Simulation summary

TaRuCoGa (space group P-42m)
functional: r²SCAN
net magnetic moment: 0.25 μB per atom

MgCdMn4S2Se4 (space group P1), on the lattice of MgCdZn4S2Se4
functional: r²SCAN
net magnetic moment: 1.67 μB per atom

Tb₂O₂S (space group I4/mmm, no. 139)
functional: r²SCAN
net magnetic moment: 2.40 μB per atom

Cu₄NiSi₂S₇ (space group C2, no. 5), pressure: 6 GPa
functional: GGA-PBEsol
net magnetic moment: 0.07 μB per atom

C₂₀H₁₂N₄NiS₈ (space group P1̄, no. 2), pressure: 2 GPa
functional: HISS
net magnetic moment: 0.04 μB per atom

Cm₃CdO₄ (space group R3̄m, no. 166)
functional: LDA+U
net magnetic moment: 0.00 μB per atom

MnPt7 (space group Cmmm)
functional: vdW-DF2
net magnetic moment: 0.56 μB per atom

Ba₃IrO₆ (space group C2/m, no. 12), (010) biaxial strain, ε = +1.2%
functional: vdW-DF-cx
net magnetic moment: 0.29 μB per atom

Ca₃Fe₂O₅Br₂ (space group I4/mmm, no. 139), (001) biaxial strain, ε = -3%
functional: HSE06+D3(BJ)
net magnetic moment: 0.83 μB per atom

Fe₅CoNi (space group R3m, no. 160)
functional: GGA-PBEsol
remark: doubtful
net magnetic moment: 0.33 μB per atom

Sm2CrMoO8 (space group I-4m2)
functional: GGA-PBEsol
net magnetic moment: 1.00 μB per atom

monoclinic wolframite-type CuWO₄
functional: PBEsol+SOC
remark: not the ground state
net magnetic moment: 0.16 μB per atom

MnSn₂ (space group I4/mcm, no. 140)
functional: GGA-PBEsol
net magnetic moment: 0.69 μB per atom

V₅MnFe₄ (space group P4/mmm, no. 123)
functional: AM05
net magnetic moment: 0.33 μB per atom

HfFeRhIn (space group F-43m), on the lattice of HfFeRhAl
functional: GGA-PBEsol
net magnetic moment: 0.00 μB per atom

MnPd (space group P4/mmm, no. 123), ε_[001] = +0.75%, uniaxial
functional: rSCAN
net magnetic moment: 0.00 μB per atom

FePtPdCu (space group I4̄m2, no. 119)
functional: MS2
net magnetic moment: 0.98 μB per atom

VSe2 (space group R-3m), on the lattice of SnSe2
functional: SCAN+rVV10
net magnetic moment: 0.37 μB per atom

Mg₂CuF₈ (space group C2/m, no. 12)
functional: GGA-PBEsol
net magnetic moment: 0.09 μB per atom

ZrCoPtAl (space group F4̄3m, no. 216), using the TiCoPtAl cell parameters
functional: BLYP
net magnetic moment: 0.28 μB per atom

PtNi₃ (space group I4/mmm, no. 139), AFM stacking of FM (100) layers
functional: LDA
net magnetic moment: 0.00 μB per atom
experimental value: Ni0.75Pt0.25 (alloy): saturation moment per atom = 0.44 μB

MgCdCo2Ni2In2 (space group P-4m2), at 6 GPa
functional: GGA-PBEsol
net magnetic moment: 0.09 μB per atom

Fe7Cr6 (space group R-3m), +2% biaxial strain in the (0001) plane, other dimensions held
functional: r²SCAN
net magnetic moment: 1.69 μB per atom

ZrVS₂Se₂ (space group P6̄m2, no. 187), using the MoVS₂Se₂ cell parameters
functional: HSEsol
net magnetic moment: 0.18 μB per atom

Y₆IrO₁₂ (space group R3̄, no. 148), ε_[0001] = +4.5%, uniaxial
functional: r²SCAN
net magnetic moment: 0.16 μB per atom

Y₆FeSb₂ (space group P6̄2m, no. 189)
functional: HSE
net magnetic moment: 0.07 μB per atom

L12 FePd₃, pressure: 7.5 GPa
functional: r²SCAN
net magnetic moment: 1.10 μB per atom
experimental value: FePd3 (Cu3Au type, Pm-3m) at ambient pressure: saturation moment per atom = 1.1 μB (polycrystal, atomically ordered, extrapolated to 0 K, magnetisation)

L21 MnPd₂Sn
functional: optB86b-vdW+SOC
net magnetic moment: 1.03 μB per atom
experimental value: saturation moment per atom = 1.058 μB (saturation magnetisation)

PuGe₂ (space group C2/c, no. 15), ε_[001] = +1.5%, uniaxial
functional: GGA-PBEsol
net magnetic moment: 0.00 μB per atom

Li₃GdSb₂ (space group P3̄m1, no. 164), using the Li₃AcSb₂ cell parameters
functional: GGA-PBEsol
net magnetic moment: 1.16 μB per atom

PbVO₃ (space group P2₁/m, no. 11), FM
functional: mBJ
net magnetic moment: 0.20 μB per atom

Pt₃Ni₃Cd₂ (space group Pmmm, no. 47)
functional: GGA-PBEsol
net magnetic moment: 0.23 μB per atom